Computed values

- stannite-type copper cadmium tin selenide: r²SCAN volume per atom 24.6 Å3/atom; vs experiment: volume = 24.26 Å³/atom (diffraction)
- ordered Mg0.5Zn0.5GeO3 in R3, [11-20] axis strained uniaxially by -2.4%: rigid-ion Morse (force field) volume per atom 9.7 Å3/atom
- Sc2MnS4Cl2 in I4/mmm: LDA calculated bandgap energy 0.00 eV
- low quartz (silica), (10-10) in-plane biaxial strain of +2.4%, no out-of-plane cell relaxation: mBJ calculated bandgap energy 8.01 eV; vs experiment: unstrained SiO2 (α-quartz, P3121): band gap = 8.9 eV